Formula	Symmetry	Case	Theory	Remark	Volume [Å³ per atom]	experimental value
NbHfSnPbO₆	F-43m	-	MACE-MPA-0 (machine-learned potential)	-	14.0	-
Ni₂PdPt	C2/m	ε_[100] = +1%, uniaxial	EAM (force field)	-	12.9	-
ZnCoO₂	Cm	(001) biaxial strain, ε = -0.75%	DFT (PBEsol)	-	11.3	-
Sn3SiGe4	P-43m	-0.8% biaxial strain in the (001) plane	PET-MAD-S 1.6 (machine-learned potential)	-	26.6	-
Hf₂BiKO₆	Amm2	(001) biaxial strain, ε = +4.5%	DFT (PBE)	-	15.2	-
BaSrSnTiO6	Pmm2	-	DFT (LDA)	-	12.7	-
SnNbSr₂O₆	P4/mmm	-	BLYP	-	14.8	-
VInO₄	Cmmm	-	CHGNet 0.3.0 (machine-learned potential)	-	11.7	VInO4 (Cmcm): volume 13.53 Å³/atom (diffraction)
Y3BiO4Se2	Amm2	-	r²SCAN+rVV10	-	17.6	-
Mn₂MgSrO₅	Pmmm	-	MACE-MPA-0 (machine-learned potential)	not the ground state	12.5	-
TiVSi₂	Pmmm	-	SCAN	-	13.7	-
Bi₃Sb	Cm	-	DFT (PBE)	-	35.6	-
CaCdZnSe3	P3m1	-	MACE-MPA-0 (machine-learned potential)	-	30.0	-
InN	F-43m	-	rSCAN	-	15.6	InN (P63mc): volume 15.39 Å³/atom (diffraction)
TiBaCO	P3m1	-	DFT (PBEsol)	-	18.3	-
Ga3PAs2	I-4m2	-	DFT (PBE)	-	22.7	-